{"formula": "V4GaS8", "sg": "F-43m", "experiment": "V4GaS8 (rhombohedral lacunar spinel, R3m): ordered moment = 0.22 μB (for V, 1.5 K, powder neutron diffraction)", "xc": "PBEsol", "N(E) within ~0.4 eV of E_F [states/eV per atom]": 0.412, "spin polarization ratio near the Fermi energy [%]": -25.11, "largest atomic spin magnetic moment [μ_B]": 1.215}
{"formula": "diamond cubic Si", "sg": "Fd-3m", "xc": "SevenNet-0 (machine-learned potential)", "highest Gamma-point phonon wavenumber of the calculated cell [1/cm]": 416.8}
{"formula": "ordered W0.5Mo0.5", "sg": "Cmmm", "case": "(010) face, 13.5 Å thick", "xc": "r2SCAN", "calculated E_gap [eV]": 0.00}
{"formula": "ordered Mg0.5Zn0.5O", "sg": "P3m1", "case": "neutral magnesium antisite on the zinc site, 36-atom host supercell, chemical potentials taken from the elemental phases", "xc": "MACE-MPA-0 (machine-learned potential)", "formation enthalpy [eV]": -2.39}
{"formula": "Ta2VC3", "sg": "Immm", "case": "(010) surface, 8.7 Å film", "xc": "PBE", "remark": "doubtful: it includes the strain energy of another functional's geometry", "surface energy [J/m^2]": 1.45}
{"formula": "ordered CdS0.5Se0.5", "sg": "R3m", "xc": "PBE", "calculated width of the largest electronic gap close to E_F [eV]": 0.742, "calculated gap between the highest occupied and lowest unoccupied levels [eV]": 0.742}
{"formula": "SiGe2N4", "sg": "P21/m", "case": "neutral germanium monovacancy (site 1 of 2), cell size N_atoms = 28", "xc": "PBEsol", "average outward displacement of the defect's nearest neighbors [angstrom]": 0.065, "maximum change in position of a host atom [angstrom]": 0.191}
{"formula": "MgGeO3 ilmenite", "experiment": "volume = 9.67 Å³/atom (diffraction)", "xc": "r2SCAN", "mean atomic volume [Å³ per atom]": 9.7}
{"formula": "YSi2TaO8", "sg": "I-4", "case": "neutral O vacancy (site 1 of 2), 24-atom cell, from the pure elements", "xc": "r2SCAN", "formation enthalpy [eV]": 6.07}
{"formula": "InTe", "sg": "I4/mcm", "case": "(101) face, 8.1 Å thick", "xc": "SevenNet-l3i5 (machine-learned potential)", "surface energy [J/m^2]": 0.27}
{"formula": "TiAl2", "sg": "I41/amd", "xc": "PBE", "remark": "doubtful: it includes the strain energy of another functional's geometry", "formation energy [eV per atom]": -0.43}
{"formula": "wurtzite AlP", "sg": "P63mc", "case": "(10-10) surface, 16.7 Å film", "xc": "AM05", "remark": "doubtful: it includes the strain energy of another functional's geometry", "surface energy [J/m^2]": 0.86}
{"formula": "In2GaN2As", "sg": "P3m1", "xc": "PBEsol", "N(E) within ~0.2 eV of E_F [states/eV per atom]": 0.206}
{"formula": "HfTiN", "sg": "Cmmm", "xc": "PBEsol", "lattice parameter a [angstrom]": 6.948, "b-axis lattice constant [angstrom]": 7.491, "unit cell dimension c [angstrom]": 3.122}
{"formula": "PbCdSSe", "sg": "P3m1", "case": "(11-20) face, 6.1 Å thick", "xc": "PBE", "electron affinity (EA) [eV]": 3.72}
{"formula": "ReO3-type WO3", "case": "neutral oxygen monovacancy, W-rich environment, 32 atoms per supercell", "xc": "PBE", "formation enthalpy [eV]": 0.51}